SnSi₅ (P3m1), -1.5% biaxial strain parallel to (0001) by HSE06 → calculated band gap Eg 0.4 eV
La2Au (Fm-3m) by LDA (remark: doubtful) → mean Fermi speed 3.022 10⁵ m/s
Al₃N₂Sb (P3m1) by r2SCAN → density of states within about 0.2 eV of the Fermi energy 0.167 states/eV per atom
CuNbO₃ (C2/m), +1% biaxial strain parallel to (001) by HSE06 → lowest zone-center optical phonon frequency (negative if imaginary) 39.67 cm⁻¹
Ba4Hg (I4/m), on the lattice of Ba4Zn by r2SCAN → density of states within about 0.2 eV of the Fermi energy 1.093 states/eV per atom
Ta₅W (P3̄m1), at p = 4 GPa by LDA → density of states within about 0.2 eV of the Fermi energy 1.037 states/eV per atom
CdZn2Se3 (Imm2), at 4 GPa by Stillinger-Weber (force field) → V/N 23 A^3/atom
La₃RuZn₂ (P4/mmm) by MACE-MPA-0 (machine-learned potential) → formation energy per atom -0.3 eV atom⁻¹
VMo₃ (P4/mmm) by MACE-MPA-0 (machine-learned potential) → formation energy per atom -0.1 eV atom⁻¹
zinc blende beryllium selenide, at p = 20 GPa by PBEsol → mean high-frequency relative permittivity 6.443, static refractive index n(0) averaged over directions 2.538, refractive index difference ne − no 0.000; vs experiment: BeSe (F-43m) at ambient pressure: electronic permittivity = 6.1
CsHgZn₃As₃ (Pmm2) by r2SCAN+rVV10 → V/N 24 A^3/atom
NiY₂GeO₆ (R3̄) by RS-DDH → calculated band gap Eg 5.0 eV
CaCuAl (P4/nmm), using the CaPtAl cell parameters by WC → density of states within about 0.2 eV of the Fermi energy 0.526 states/eV per atom
RuPdGe₂ (P4/mmm) by MACE-MPA-0 (machine-learned potential) → elastic constant C44 6.10 GPa, ν (Hill average) 0.449, polycrystalline P-wave velocity 4.205 km s⁻¹, vt (polycrystal) 1.277 km s⁻¹, elastic Debye temperature θD 176.4 K
LiNaNb2Se6 (Pmm2) by vdW-DF3-opt2 → V/N 28 A^3/atom
sodium hexafluorotitanate (Na₂TiF₆) (P6̄2m) by PBEsol → V/N 11 A^3/atom; vs experiment: Na2TiF6 (P-3m1): volume = 13.93 Å³/atom (diffraction)
La₂Cu₂GeGa (P6̄m2) by vdW-DF → density of states within about 0.2 eV of the Fermi energy 0.802 states/eV per atom
WMoS₄ (Amm2) by HSE06+D3(BJ) → calculated band gap Eg 1.4 eV; vs experiment: WMoS4 (alloy, P63/mmc): band gap = 1.4 eV (photoluminescence at ambient conditions)
YNbS₄ (I4₁/a) by PBEsol → V/N 22 A^3/atom
CaMgTl₂Br₆ (R3̄) by LDA → V/N 29 A^3/atom
MnP-type PtGe (Pnma), +1.5% biaxial strain in the (100) plane, other dimensions held by r2SCAN → nearest-neighbor distance averaged over all atoms 2.488 Å, minimum first-shell distance around Ge 2.488 Å, largest Ge–ligand distance in the first coordination shell 2.713 Å
InGa3Al2P6 (Pmm2) by r2SCAN → K0 85 GPa
Hf2CdC (R-3m) by HSE06 (remark: doubtful) → mean Fermi speed 5.463 10⁵ m/s
Ta2W2Ag (I4/mmm) by MACE-MPA-0 (machine-learned potential) (remark: doubtful: it relaxed to a cell whose proportions differ from the given one's by over 8%) → V/N 18 A^3/atom